Computed values

At the r²SCAN level, Sc₂Mn₃Co (space group Cmcm) shows a highest magnetic moment on any atom of 3.43 μB, a μ_0M_s of 0.30 T, an unsigned degree of spin polarisation at EF of 15 % and an energy change from FM to the most stable non-FM ordering of -99 meV per magnetic atom.

According to r²SCAN, MnNi7 (space group P4/mmm) has a highest magnetic moment on any atom of 3.54 μB, a μ_0M_s of 1.15 T, an unsigned degree of spin polarisation at EF of 73 % and an energy change from FM to the most stable non-FM ordering of 35 meV per magnetic atom.

At the r2SCAN0 level, Ba23Sr8AgO32 (space group P4/mmm) (remark: the magnetic order is undecided) shows a highest magnetic moment on any atom of 0.36 μB and a μ_0M_s of 0.01 T.

According to r²SCAN, Sr₂TiRuO₆ (space group C2/m) has a highest magnetic moment on any atom of 1.12 μB, a μ_0M_s of 0.19 T, an unsigned degree of spin polarisation at EF of 100 % and an energy change from FM to the most stable non-FM ordering of 67 meV per magnetic atom.

At the r²SCAN level, Fe5B3 (space group I4/mcm) shows a highest magnetic moment on any atom of 2.43 μB, a μ_0M_s of 1.89 T, an unsigned degree of spin polarisation at EF of 19 % and an energy change from FM to the most stable non-FM ordering of 103 meV per magnetic atom.

At the HSE06 level, pyrochlore Gd₂Sn₂O₇ shows a highest magnetic moment on any atom of 6.86 μB, a μ_0M_s of 0.00 T and an energy change from FM to the most stable non-FM ordering of -1 meV per magnetic atom. Experiment gives it an ordered moment of 6 μB (pyrochlore, for Gd, 0.1 K, powder neutron diffraction).

At the r²SCAN level, pyrochlore Mn₂In₂O₇ shows a highest magnetic moment on any atom of 2.55 μB, a μ_0M_s of 0.61 T and an energy change from FM to the most stable non-FM ordering of 9 meV per magnetic atom.

At the r²SCAN level, La₅Pb₄ (space group Pnma) (remark: the magnetic order is undecided) shows a highest magnetic moment on any atom of 0.12 μB, a μ_0M_s of 0.03 T and an unsigned degree of spin polarisation at EF of 43 %.

According to r²SCAN, Mn₂Co₂₁B₆ (space group Fm3̄m) has a highest magnetic moment on any atom of 3.46 μB, a μ_0M_s of 1.50 T, an unsigned degree of spin polarisation at EF of 49 % and an energy change from FM to the most stable non-FM ordering of 22 meV per magnetic atom.

At the r2SCAN+rVV10 level, AlNbO3 (space group R-3) (remark: the magnetic order is undecided) shows a highest magnetic moment on any atom of 0.47 μB and a μ_0M_s of 0.00 T.

According to r²SCAN, NiFeV₄O₁₂ (space group P1̄) (remark: the magnetic order is undecided) has a highest magnetic moment on any atom of 3.27 μB, a μ_0M_s of 0.35 T and an energy change from FM to the most stable non-FM ordering of -1 meV per magnetic atom.

At the r2SCAN+rVV10 level, Hf₃V₂Ge₃ (space group P6₃/mcm) shows a highest magnetic moment on any atom of 1.32 μB, a μ_0M_s of 0.00 T, an unsigned degree of spin polarisation at EF of 0.00 % and an energy change from FM to the most stable non-FM ordering of -78 meV per magnetic atom.

At the r2SCAN+rVV10 level, ReCd11As24 (space group P2) (remark: the magnetic order is undecided) shows a highest magnetic moment on any atom of 0.56 μB, a μ_0M_s of 0.00 T, an unsigned degree of spin polarisation at EF of 0.00 % and an energy change from FM to the most stable non-FM ordering of -2 meV per magnetic atom.

At the r²SCAN level, GaCrO₃ (space group R32) shows a highest magnetic moment on any atom of 2.39 μB, a μ_0M_s of 0.00 T and an energy change from FM to the most stable non-FM ordering of -26 meV per magnetic atom.

According to r²SCAN, tetragonal La₂CoO₄ (space group I4/mmm) has a highest magnetic moment on any atom of 2.35 μB, a μ_0M_s of 0.00 T and an energy change from FM to the most stable non-FM ordering of -80 meV per magnetic atom. When La2CoO4 (phase not stated) is measured, the ordered moment is 2.9 μB (single crystal, for Co, same in both magnetic phases, not corrected for zero-point reduction, neutron diffraction).

At the HSE06 level, RbCr3O8 (space group C2/m) shows a highest magnetic moment on any atom of 2.37 μB, a μ_0M_s of 0.00 T and an energy change from FM to the most stable non-FM ordering of -7 meV per magnetic atom.

At the r2SCAN+U level, HfW₇Si₁₆O₄₈ (space group C2) (remark: the magnetic order is undecided) shows a highest magnetic moment on any atom of 0.92 μB, a μ_0M_s of 0.18 T and an energy change from FM to the most stable non-FM ordering of 0.0 meV per magnetic atom.

At the r2SCAN+rVV10 level, FeNbTe₂ (space group P2₁/c) (remark: the magnetic order is undecided) shows a highest magnetic moment on any atom of 2.52 μB, a μ_0M_s of 0.24 T, an unsigned degree of spin polarisation at EF of 32 % and an energy change from FM to the most stable non-FM ordering of 1 meV per magnetic atom.

At the r²SCAN level, GdPb (space group P4/mmm) shows a highest magnetic moment on any atom of 7.52 μB, a μ_0M_s of 0.00 T, an unsigned degree of spin polarisation at EF of 0.00 % and an energy change from FM to the most stable non-FM ordering of -17 meV per magnetic atom.

At the r²SCAN level, NiVO4 (space group C2/m) (remark: the magnetic order is undecided) shows a highest magnetic moment on any atom of 0.90 μB, a μ_0M_s of 0.18 T and an energy change from FM to the most stable non-FM ordering of 1 meV per magnetic atom.

At the BEEF-vdW level, C15 YFe₂ (space group Fd3̄m) shows a highest magnetic moment on any atom of 2.28 μB, a μ_0M_s of 0.84 T, an unsigned degree of spin polarisation at EF of 52 % and an energy change from FM to the most stable non-FM ordering of 90 meV per magnetic atom. Measurements on YFe2 (Fd-3m) find an ordered moment of 1.77 μB (MgCu2 type, for Fe) and a saturation moment per atom of 0.967 μB (cubic, magnetization).

According to r²SCAN, Fe₄Al₃Si (space group P1̄) has a highest magnetic moment on any atom of 2.61 μB, a μ_0M_s of 0.00 T, an unsigned degree of spin polarisation at EF of 0.00 % and an energy change from FM to the most stable non-FM ordering of -36 meV per magnetic atom.

According to r2SCAN+U, TiV₃O₉ (space group Cc) (remark: the magnetic order is undecided) has a highest magnetic moment on any atom of 0.57 μB, a μ_0M_s of 0.06 T and an energy change from FM to the most stable non-FM ordering of 1 meV per magnetic atom.

At the r²SCAN level, Sc2Co2Al (space group Immm) (remark: the magnetic order is undecided) shows a highest magnetic moment on any atom of 0.84 μB, a μ_0M_s of 0.00 T, an unsigned degree of spin polarisation at EF of 0.00 % and an energy change from FM to the most stable non-FM ordering of -7 meV per magnetic atom.

According to r2SCAN+rVV10, YCr(BO3)2 (space group R-3) (remark: the magnetic order is undecided) has a highest magnetic moment on any atom of 2.45 μB, a μ_0M_s of 0.00 T and an energy change from FM to the most stable non-FM ordering of 0.0 meV per magnetic atom.

At the HSE06 level, GeVO(PO₄) (space group P1̄) (remark: the magnetic order is undecided) shows a highest magnetic moment on any atom of 1.54 μB, a μ_0M_s of 0.00 T and an energy change from FM to the most stable non-FM ordering of -1 meV per magnetic atom.

At the r2SCAN+U level, Y₇Cu₁₆NbO₃₂ (space group C2) (remark: the magnetic order is undecided) shows a highest magnetic moment on any atom of 0.63 μB, a μ_0M_s of 0.19 T and an energy change from FM to the most stable non-FM ordering of 1 meV per magnetic atom.

At the r2SCAN+rVV10 level, Gd₃InN (space group Pm3̄m) shows a highest magnetic moment on any atom of 7.01 μB, a μ_0M_s of 2.23 T, an unsigned degree of spin polarisation at EF of 52 % and an energy change from FM to the most stable non-FM ordering of 14 meV per magnetic atom.

At the r2SCAN+rVV10 level, Th₂OsSi₂ (space group C2/m) (remark: the magnetic order is undecided) shows a highest magnetic moment on any atom of 0.10 μB, a μ_0M_s of 0.04 T and an unsigned degree of spin polarisation at EF of 8 %.

At the r²SCAN level, Hg2NiTeO6 (space group R-3) shows a highest magnetic moment on any atom of 1.66 μB.

At the r²SCAN level, Ag8Cu8Hg8FeGe7S32 (space group I-4) shows a highest magnetic moment on any atom of 3.44 μB, a μ_0M_s of 0.03 T, an unsigned degree of spin polarisation at EF of 95 % and an energy change from FM to the most stable non-FM ordering of 16 meV per magnetic atom.

According to r2SCAN+rVV10, Cs₁₅RbTa₈I₄₈ (space group F4̄3m) has a highest magnetic moment on any atom of 0.69 μB, a μ_0M_s of 0.03 T and an energy change from FM to the most stable non-FM ordering of 3 meV per magnetic atom.